Calculated properties

Crystal  Space group  Method  B0 (RPA) [GPa]  measured
tetragonal TiWN2  #123  the RPA on the bulk modulus (on r²SCAN's orbitals)  333  -
Ga4As3P  P-43m  the RPA on the bulk modulus (on r²SCAN's orbitals)  78  -
orthorhombic Ni4ZnAl3  #47  the RPA on the bulk modulus (on r²SCAN's orbitals)  149.3  -
Y2CTe  P63/mmc  the RPA on the bulk modulus (on r²SCAN's orbitals)  94.2  -
trigonal AgSn2Te3  #164  the RPA on the bulk modulus (on r²SCAN's orbitals)  54.1  -
Ba2AgO2Cl  R-3m  the RPA on the bulk modulus (on r²SCAN's orbitals)  48  -
Ta3Ga2  P4/mbm  the RPA on the bulk modulus (on r²SCAN's orbitals)  197  -
cubic Li2CuAl  #216  the RPA on the bulk modulus (on r²SCAN's orbitals)  55.1  -
YPtCu  Cmcm  the RPA on the bulk modulus (on r²SCAN's orbitals)  110.6  -
tetragonal magnesium germanium phosphide (MgGeP2)  #122  the RPA on the bulk modulus (on r²SCAN's orbitals)  74.9  -
ThNi5P2  Immm  the RPA on the bulk modulus (on r²SCAN's orbitals)  172  -
V4AlC3 MAX phase  -  the RPA on the bulk modulus (on r²SCAN's orbitals)  221  -
double perovskite tricalcium tungstate  -  the RPA on the bulk modulus (on r²SCAN's orbitals)  132  -
rhombohedral Li5Zr3S8  #166  the RPA on the bulk modulus (on r²SCAN's orbitals)  59  -
Hf2Al4C5  R-3m  the RPA on the bulk modulus (on r²SCAN's orbitals)  194  -
tetragonal Hf4IrAg  #123  the RPA on the bulk modulus (on r²SCAN's orbitals)  146  -
K3OBr  Pm-3m  the RPA on the bulk modulus (on r²SCAN's orbitals)  23  -
B2 AuZn  -  the RPA on the bulk modulus (on r²SCAN's orbitals)  128.5  bulk modulus = 122 GPa (neutron scattering in a pressure cell)
orthorhombic Pd2B  #58  the RPA on the bulk modulus (on r²SCAN's orbitals)  192  -
CdP2  Pna21  the RPA on the bulk modulus (on r²SCAN's orbitals)  64.8  -
CaBeAsF  P4/nmm  the RPA on the bulk modulus (on r²SCAN's orbitals)  74  -
trigonal barium zincate (BaZnO2)  #152  the RPA on the bulk modulus (on r²SCAN's orbitals)  97  -